Computed values

## NiMnSc2O6 (R3)
r2SCAN+U results
formation energy from the elements: -2.8 eV per atom

## tetragonal AlNi12Pt3 (P4/mmm)
r2SCAN results
maximum local moment m_max: 0.92 μB
magnetisation μ0M: 0.57 T
absolute value of the spin polarization at EF: 68 %
energy of the lowest non-ferromagnetic order relative to the ferromagnetic state: 6.8 meV per magnetic atom

## monoclinic AlFe4Ge (C2/m)
r2SCAN results
calculated electronic band gap: 0.0 eV

## tetragonal CaNi4P3 (102) surface (P4/mmm), nonmagnetic calculation
r2SCAN results
E_vac − EF: 4.0 eV

## orthorhombic SeSi (Cmc21)
HSE06 results
calculated smallest valence-to-conduction band separation at the same k-point: 1.37 eV
calculated Eg (with SOC): 1.26 eV

## antifluorite Ag2Te (Fm-3m)
r2SCAN results
shear modulus of elasticity: 2 GPa
Young's modulus of elasticity: 6 GPa

## tetragonal BCaCo (001) surface (P4/nmm), nonmagnetic calculation
r2SCAN+rVV10 results
E_vac − EF: 3.5 eV

## MgHgSn2As4 (I-4)
HSE06 results
calculated electronic band gap: 0.5 eV

## rhombohedral Fe5Ge2 (R-3m)
r2SCAN+rVV10 results
formation energy from the elements: 0.0 eV per atom

## orthorhombic Ca3Mo2O7 (Cmc21)
HSE06 results
net spin moment: 0.0 μB per atom

## monoclinic O2V (C2)
HSE06 results
calculated electronic band gap: 1.8 eV
experiment: O2V (phase not stated): band gap 0.67 eV (semiconducting state, below transition)

## trigonal CaN2Zn2 (P-3m1)
r2SCAN results
cell volume per atom: 12 A^3/atom

## monoclinic Al2O7Si2 (C2/c)
DD-RSH-CAM results
calculated electronic band gap: 9.7 eV

## BiCu3S4 (Pmn21)
r2SCAN results
calculated electronic band gap: 0.0 eV

## orthorhombic Ga5Rh3Tb2 (Ibam)
r2SCAN results
remark: 4f moments left out
net spin moment: 0.0 μB per atom

## α-MnS (Fm-3m)
r2SCAN results
calculated electronic band gap: 1.7 eV

## tetragonal LiPS4Zn (I-4)
r2SCAN results
calculated electronic band gap: 3.1 eV
experiment: band gap 3.38 eV (powder, optical gap)

## alpha-SnS (Pnma)
r2SCAN+rVV10 results
shear modulus of elasticity: 22 GPa
Young's modulus of elasticity: 54 GPa
experiment: shear modulus 14.5 GPa (ultrasonic pulse echo), Young's modulus 39.6 GPa (ultrasonic pulse echo)

## tetragonal GeTbTi (I4/mmm)
r2SCAN results
remark: 4f moments left out
maximum local moment m_max: 1.02 μB
magnetisation μ0M: 0.35 T
absolute value of the spin polarization at EF: 34 %
energy of the lowest non-ferromagnetic order relative to the ferromagnetic state: 90 meV per magnetic atom
experiment: GeTbTi (P4/nmm): ordered moment 9 μB (for Tb, 2 K, neutron powder diffraction)

## FeB-type MnB (Pnma)
r2SCAN+rVV10 results
formation energy from the elements: -0.5 eV per atom
experiment: formation enthalpy -75.3 kJ/mol (298 K)

## cubic N4Nb3Ti (Pm-3m)
r2SCAN results
compression modulus: 319 GPa

## orthorhombic Cu2MgSe4Si (Pmn21)
r2SCANh results
calculated smallest valence-to-conduction band separation at the same k-point: 2.06 eV
theoretical density: 4.68 g/cm³
energy relative to competing phases: -8 meV atom⁻¹
experiment: density 4.676 g/cm³ (orthorhombic, single crystal, calculated from X-ray cell)

## tetragonal In8IrSc2 (001) surface (P4/mmm)
r2SCAN results
surface energy γ: 0.8 J/m^2

## orthorhombic BO3Y (Pnma)
HSE06 results
Young's modulus E from the HSE06 hybrid functional: 114 GPa
shear modulus of elasticity: 42.3 GPa
bulk modulus: 126 GPa
experiment: BO3Y (monoclinic pseudo-vaterite, C2/c): bulk modulus 164 GPa (high-pressure powder XRD)